Computed values

- tetragonal digallium pentatelluride (Ga2Te5) (I4/m): DFT-r2SCAN atomic volume 33 Å^3/atom
- orthorhombic W3Ge2Si4 (Fmm2): DFT-PBEsol atomic volume 14 Å^3/atom
- face-centered cubic technetium: MACE-MPA-0 (machine-learned potential) atomic volume 15 Å^3/atom [observed: Tc (P63/mmc): volume 14.30 Å³/atom (diffraction)]
- orthorhombic SnGeN2 (Ima2): PET-OMat-S (machine-learned potential) atomic volume 14 Å^3/atom
- orthorhombic Sc4InN5 (Immm): DFT-PBE atomic volume 12 Å^3/atom
- monoclinic GeSi2N4 (Cc): DFT-PBEsol atomic volume 10 Å^3/atom
- ZrMoW2Te8 (Pm): rVV10 atomic volume 27 Å^3/atom
- orthorhombic WMoS4 (Pmma): optB88-vdW atomic volume 18 Å^3/atom
- orthorhombic Ba2CuO3 (Immm): DFT-PBEsol atomic volume 17 Å^3/atom
- trigonal Pt4Tl2P3I3 (P3m1): DFT-PBEsol atomic volume 23 Å^3/atom
- tetragonal CeHfO4 (P4/mmm): DFT-r2SCAN atomic volume 12 Å^3/atom
- monoclinic NaLi3ScNbN4 (Pm): DFT-PBEsol atomic volume 11 Å^3/atom
- orthorhombic In8AsPSb6 (Imm2): DFT-r2SCAN atomic volume 33 Å^3/atom
- LiSc (C2/m): PET-OMat-S (machine-learned potential) atomic volume 21 Å^3/atom
- Td-tantalum iridium tetratelluride: PBE+D3(BJ) atomic volume 25 Å^3/atom
- rhombohedral Ba4ZrO6 (R-3c): DFT-PBEsol atomic volume 18 Å^3/atom
- trigonal Na4TeSeO6 (P3): MACE-MPA-0+D3(BJ) (machine-learned potential) atomic volume 15 Å^3/atom
- cubic lead nickel tungstate (Pb2NiWO6) (Fm-3m): PET-OMat-S (machine-learned potential) atomic volume 13 Å^3/atom
- rhombohedral GaAlPSb (R3m): PET-OMAD-S (machine-learned potential) atomic volume 24 Å^3/atom
- cubic Zr3TiPd4Sn4 (P-43m): DFT-PBEsol atomic volume 21 Å^3/atom
- tetragonal BaSrCu4O4 (I-4m2): SevenNet-0 (machine-learned potential) atomic volume 16 Å^3/atom
- monoclinic ZnCd7S2Se2Te4 (Pm): Stillinger-Weber (force field) atomic volume 29 Å^3/atom
- monoclinic CdZnP2S6 (C2): PBE+D3(BJ) atomic volume 20 Å^3/atom
- beta-potassium bismuth disulfide: DFT-PBEsol (remark: doubtful: it relaxed to a cell whose proportions differ from the given one's by over 8%) atomic volume 27 Å^3/atom [observed: volume 27.18 Å³/atom (293 K, diffraction)]